Simulation summary

DFT-LDA gives Bi2SbGaTe6 (Cm, no. 8) (remark: doubtful: it includes the strain energy of another functional's geometry) an enthalpy of formation of -0.16 eV per atom. SevenNet-l3i5 (machine-learned potential) gives CdRh2O4 (Fd-3m) an enthalpy of formation of -0.83 eV per atom. DFT-LDA gives a 2D form of VSnSe4 (C2/m, no. 12) (2 layers) (remark: doubtful) a work function Φ of 5.59 eV. RPBE gives a (11-20)-oriented surface of ScCuTe2 (P3m1, no. 156) (8.5 Å film) an electron affinity χ of 3.70 eV. GGA-PBE gives TiSnSi2O8 (P3, no. 143) (remark: doubtful: the cell and its end members may not have kept one structure) an alloy formation enthalpy from the P321 parent compounds TiSiO4 and SnSiO4 of 4.359 meV per atom. GGA-PBE gives trimanganese silicide (Fm-3m, no. 225) (remark: doubtful) a unit cell dimension a of 5.642 Å. As measured, it has a = 5.722 Å (DO3). DFT-LDA gives a 2D form of WMoO6 (Pm, no. 6) (2 layers) an effective mass of electrons of 0.49 m0. DFT-LDA gives InGaAl2Sb4 (I-42m, no. 121) an effective mass of electrons of 0.12 m0. SevenNet-l3i5 (machine-learned potential) gives scandium aluminate (R3c, no. 161) an average volume per atom of 10.0 Å³/atom. Experimentally, ScAlO3 (Pnma) has a volume of 9.30 Å³/atom (293 K, diffraction). GGA-PBEsol predicts that a (110) film of CoHf (about 9 Å thick, with Be for the outermost Hf) has a computed energy gap of 0.00 eV. PET-OMAD-S (machine-learned potential) gives Au2CuSn3 (P-3m1) a C44 of 31.97 GPa. MACE-MPA-0 (machine-learned potential) gives silicon on the gallium site (SiGa) in ScGaAl2O6 (R3, no. 146) (1 in 4) a ΔE_sub of -1.29 eV. r2SCAN meta-GGA predicts that niobium on the tin site (NbSn) (next to 3 S and 3 Se) in Sn4S5Se3 (R3m, no. 160) (1 in 8) has a ΔE_sub of -0.95 eV. DFT-LDA gives a (001)-oriented surface of rutile titanium dioxide (4.4 Å film) an ionization energy of 5.64 eV. When it is measured, the ionisation energy is 7.57 eV (single crystal, (001) face, UPS work function plus XPS valence-band edge). GGA-PBEsol gives a (11-20)-oriented surface of lanthanum lutetium oxide (P3m1, no. 156) (7.5 Å film) an electron affinity χ of 1.28 eV. GGA-PBE gives the (11-20) surface of α-GeTe (R3m) (10.4 Å film) an electron affinity χ of 4.01 eV. Experiment gives GeTe (R3m) an electron affinity of 4.2 eV (2e+20 carriers per cm³, from Al-Al2O3-GeTe junction, tunnelling). MEAM (force field) gives MnFe2Ni3 (P2/m, no. 10) (remark: without LO-TO splitting) a highest-frequency Γ mode without LO–TO splitting of 274 cm-1. HSE06@PBE gives a (100)-oriented surface of Si2CN4 (Aea2, no. 41) (13.8 Å film) a computed minimum direct band gap of 5.157 eV. GGA-PBE predicts that a (110)-oriented surface of GeSiO4 (C2221, no. 20) (5.1 Å film) has an ionization energy of 8.42 eV. r2SCAN meta-GGA gives a neutral Ba vacancy in Ba3Ac (P63/mmc) (24-atom cell) an electronic density of states near the Fermi level (within about 0.4 eV) of 1.766 states/eV per atom. DFT-LDA predicts that the neutral gallium vacancy (VGa) in Sc3GaC (Pm-3m, no. 221) (35-atom cell, from the pure elements) (remark: doubtful: it includes the strain energy of another functional's geometry) has a ΔEf of 3.81 eV. DFT-LDA predicts that the (010) surface of TiTaCoAl3 (Amm2) (7.3 Å film) (remark: doubtful: it includes the strain energy of another functional's geometry) has a surface energy of 2.24 J m⁻². DFT-LDA gives a 2D form of Zn3CdCl8 (R-3m, no. 166) (1 layer) a cleavage energy of 0.16 J m⁻². GGA-PBEsol predicts that Sn substituting for Ge (site 2 of 3) in W4Ge3Si5 (Amm2) (1 in 6) has an electronic density of states near the Fermi level (within about 0.4 eV) of 0.197 states/eV per atom. PBE+D3(BJ) predicts that niobium on the molybdenum site (NbMo) in TaMoS2Se2 (P3m1, no. 156) (1 in 4) has an electronic density of states near the Fermi level (within about 0.4 eV) of 0.475 states/eV per atom. GGA-PBEsol predicts that a neutral Fe-on-Ni antisite (next to 8 Ni and 4 Pt) in FePtNi6 (P4/mmm) (32-atom cell, from the pure elements) has a ΔEf of -0.20 eV. PET-MAD-S 1.6 (machine-learned potential) predicts that a (11-20)-oriented surface of Zn4SSe2Te (P3m1, no. 156) (4.1 Å film) has a surface energy of 0.29 J m⁻². HSE06@PBE predicts that the (110) surface of zinc-blende CdSe (F-43m) (6.6 Å film) has an ionization energy of 6.23 eV. As measured, CdSe (phase not stated) has an ionisation energy of 6.62 eV (single crystal, (110) face, 1x1 surface). GGA-PBEsol predicts that phosphorus on the selenium site (PSe) in a sheet of iron selenide (25% P) (remark: doubtful) has an electronic density of states near the Fermi level (within about 0.4 eV) of 0.881 states/eV per atom. DFT-LDA predicts that Rb2ZnNiCl6 (P-3, no. 147) has a largest on-site spin moment of 1.382 Bohr magnetons. PET-OMat-S (machine-learned potential) predicts that the (100) surface of FeCoN (Pmn21) (5.6 Å film) has a surface energy of 1.62 J m⁻². GGA-PBE predicts that chalcopyrite zinc silicon phosphide has a unit cell dimension a of 5.419 Å, a c lattice constant of 10.54 Å, a volumetric mass density of 3.337 g/cm³, a mean nearest-neighbour distance of 2.298 Å and a shortest interatomic distance d_min of 2.270 Å. In the lab, it shows a = 5.4, c = 10.441 Å (chalcopyrite, 298 K) and a density of 3.35 g/cm³ (chalcopyrite, pycnometric).